Computed values

| formula | symmetry | system | functional | result | measured |
|---|---|---|---|---|---|
| SiO2 | C2, #5 | +1.5% uniaxial strain along [100] | Tersoff (force field) | volume per atom 18.8 A^3/atom | unstrained SiO2 (P3221): volume 12.55 Å³/atom (diffraction) |
| YNi2Zn3 | P6/mmm | - | HISS | calculated VBM–CBM gap 0.00 eV | - |